According to r²SCAN+SOC, the (010) surface of BaCuBiSe3 (space group P21/m) (10.4 Å film) has a theoretical minimum direct band gap of 0.579 eV.

At the HSE06+D3(BJ) level, a free-standing 2D crystal of ordered PtS$_{0.5}$Se$_{1.5}$ (space group P2$_{1}$/m) (1 monolayer) shows a theoretical minimum direct band gap of 2.164 eV.

At the HSEsol+SOC level, a ZnBaP(010) slab (space group C2/m) (12.5 Å thick film) shows a theoretical minimum direct band gap of 0.451 eV.

Experimentally, RbIO3 (R3m) has a band gap of 4.0 eV (powder). At the rSCAN level, RbIO$_{3}$ (rubidium iodate) (space group Pmn2$_{1}$) shows a theoretical minimum direct band gap of 3.312 eV.

According to PBEsol, the (11$\bar{2}$0) face of BaZnOS (barium zinc oxysulfide) (space group P3m1) (6.0 Å thick film) has a theoretical minimum direct band gap of 2.468 eV.

At the r2SCAN level, BaO$_{6}$Br$_{2}$ (space group C2/c) shows a theoretical minimum direct band gap of 4.887 eV.

At the mBEEF level, a free-standing 2D crystal of BiAsSe$_{3}$ (space group R3m) (3-layer-thick film) shows a theoretical minimum direct band gap of 0.688 eV.

At the HSE06 level, ordered Cs$_{0.2}$Rb$_{0.8}$I (space group Immm) shows a theoretical minimum direct band gap of 4.788 eV.

Experimentally, HGaO2 (Pnma) has a band gap of 5.27 eV (film). According to HSE06, the (010) face of tsumgallite (HGaO$_{2}$) (7.4 Å thick film) has a theoretical minimum direct band gap of 4.367 eV.

At the HSE06 level, PdKCsH$_{2}$ (space group I4mm) shows a theoretical minimum direct band gap of 2.013 eV.

According to HSE06, the (001) surface of SrTlO2Br (space group P21/m) (16.4 Å film) has a theoretical minimum direct band gap of 3.307 eV.

According to TM, a ZnCaAs(010) slab (space group C2/m) (8.4 Å thick film) has a theoretical minimum direct band gap of 0.768 eV.